Computed values

According to MACE-MPA-0 (machine-learned potential), orthorhombic Pb2Mg2SeTe3 [Pmmm] has an enthalpy of formation of -0.62 eV atom⁻¹. According to LDA, orthorhombic CoSbH3 [Cmcm] has an enthalpy of formation of 0.03 eV atom⁻¹. At the PBEsol level, trigonal Cu2GaAlO4 [P-3m1] shows a modulus of rigidity (Hill average) of 70.66 GPa, a Young's modulus (Voigt–Reuss–Hill average) of 186.7 GPa, an elastic stiffness coefficient c11 of 267.9 GPa, an elastic stiffness coefficient c12 of 82.53 GPa and an elastic stiffness coefficient c13 of 102.5 GPa. At the PBE+U level, DyEuNi2Pb [P42/mnm] shows a unit cell dimension a of 7.507 Å and a unit-cell edge length c of 7.714 Å. According to optB88-vdW, a two-dimensional crystal of TiPBr (uniaxial ΔL/L_0 = +3% along the in-plane direction orthogonal to a shortest lattice vector) has a work function φ of 5.49 eV. At the MACE-MPA-0 (machine-learned potential) level, monoclinic Ag2NiSn [Pm] shows an enthalpy of formation of 0.03 eV atom⁻¹. According to LDA, InAuNiSn [P3m1] has a density of states N(E) averaged over approximately E_F ± 0.2 eV of 0.503 states/eV per atom and an average electron speed at the Fermi level of 7.607 10⁵ m/s. At the PBEsol level, monoclinic Ag3Cu3Sn2 [Pm] ((001) plane strained biaxially by +3%, remaining dimensions unchanged) (remark: doubtful) shows a strain energy per atom of 19.00 meV per atom. According to PBE, rhombohedral YLuO3 [R32] (biaxially strained by +2% in the (11-20) plane) (remark: doubtful) has a direction-averaged hole mass m_h (harmonic mean) of 2.981 m_e. At the PBE level, ScCuMn2S4 [P4/mmm] (at 8 GPa) shows a density of states N(E) averaged over approximately E_F ± 0.2 eV of 0.537 states/eV per atom, a degree of spin polarisation around E_F of 30.05 % and a largest on-site spin moment of 1.123 Bohr magnetons. At the revPBE level, cubic nickel monosilicide [P213] (lattice fixed to that of RuSi) shows a density of states N(E) averaged over approximately E_F ± 0.2 eV of 0.412 states/eV per atom. At the PBE+D3(BJ) level, CdZnSSe [P3m1] (+1.2% biaxial strain in the (0001) plane) shows a strain energy per atom of 2.196 meV per atom and a ⟨σ_∥⟩ (tension positive) of 1.238 GPa. At the GFN1-xTB (tight binding) level, 2H-SiGe shows a calculated VBM–CBM gap of 0.46 eV. Measurements on Si0.5Ge0.5 (alloy, amorphous) find an optical gap of 1.45 eV (film, hydrogenated a-Si,Ge:H, about 50 at.% Ge, glow discharge, Tauc plot). According to r2SCAN, tetragonal Hf3ZrO8 [P-42m] (-3% uniaxial deformation along [001]) (remark: doubtful: two programs disagree under PBEsol) has a unit cell dimension a of 5.085 Å, a calculated density of 9.592 g/cm³, a nearest-neighbor distance averaged over all atoms of 2.070 Å, a minimum distance from Zr to its nearest neighbors of 2.096 Å, a longest Zr bond length in the first coordination shell of 2.096 Å and an average Poisson strain of 0.352 %. According to PET-OMAD-S (machine-learned potential), rhombohedral ScAlN2 [R-3m] has a bulk elastic modulus of 226 GPa. According to PBE0, InAl5P6 [P3m1] (on the lattice of InAl5As6) has a calculated VBM–CBM gap of 2.79 eV. At the r2SCAN0 level, indium nitride shows a calculated VBM–CBM gap of 1.42 eV. Experiment gives InN (P63mc) a band gap of 0.72 eV. According to PBEsol, Na2SrCdSb2 [Pmc21] has a minimum optical phonon frequency ω_min at the Γ point (imaginary modes negative) of 45.25 cm-1. According to PBEsol, tetragonal Ga4PAs2Sb [I-42m] (lattice fixed to that of In4PAs2Sb) has a nearest-neighbor distance averaged over all atoms of 2.604 Å and an average of the 4 shortest interatomic distances from the Ga site of 2.662 Å. At the PET-OMAD-S+D3(BJ) (machine-learned potential) level, monoclinic SnSi7C8 [Pm] shows an average volume per atom of 10.8 Å3/atom. At the PET-OMAD-S (machine-learned potential) level, rhombohedral GePb3C3Sn [R3m] shows a minimum optical phonon frequency ω_min at the Γ point (imaginary modes negative) of 16.86 cm-1. At the PBE level, tetragonal Na2YBiSb [P4/nmm] shows a density of states N(E) averaged over approximately E_F ± 0.2 eV of 0.168 states/eV per atom. According to rSCAN, orthorhombic Ba3HfTi2O9 [Amm2] has a CBM effective mass of 0.94 m_e. At the SCAN level, orthorhombic TaNbCN [Pmm2] (+2% uniaxial deformation along [010]) shows a density of states N(E) averaged over approximately E_F ± 0.2 eV of 0.520 states/eV per atom, a strain energy per atom of 10.76 meV per atom and a uniaxial stress (tension positive) of 14.90 GPa. According to PBE, MgNbO3 [Pm-3m] has a density of states N(E) averaged over approximately E_F ± 0.2 eV of 0.304 states/eV per atom. At the PBEsol level, orthorhombic tantalum pentoxide [Cmmm] (-0.75% uniaxial deformation along [010]) shows a unit cell dimension a of 3.862 Å, a unit-cell edge length b of 12.92 Å, a unit-cell edge length c of 3.866 Å, a calculated density of 7.609 g/cm³, a nearest-neighbor distance averaged over all atoms of 1.934 Å and a minimum distance from Ta to its nearest neighbors of 1.897 Å. As measured, unstrained Ta2O5 (rhombic) has a density of 8.2 g/cm³. At the PBE level, PdAuSn8 [C222] (+1.5% biaxial strain in the (100) plane) shows a ⟨σ_∥⟩ (tension positive) of 0.925 GPa. At the PW91 level, hexagonal Mg3Hg [P63/mmc] (remark: doubtful: the k-mesh, or the interpolation on it, may be too coarse) shows a density of states at the Fermi level of 0.370 states/eV per atom. According to PBE, orthorhombic HfZrTi2Se8 [Amm2] has an average volume per atom of 22.9 Å3/atom. According to PBE, K2MgNi4Ge3 [I4/mmm] has a unit cell dimension a of 4.018 Å and a unit-cell edge length c of 24.39 Å. According to LDA, monoclinic W2Hf2SeSTe6 [Pm] (lattice fixed to that of W2Mo2SeSTe6) has a calculated VBM–CBM gap of 0.00 eV. At the r2SCAN level, monoclinic W2MoReTe8 [Pm] shows a density of states N(E) averaged over approximately E_F ± 0.4 eV of 0.319 states/eV per atom.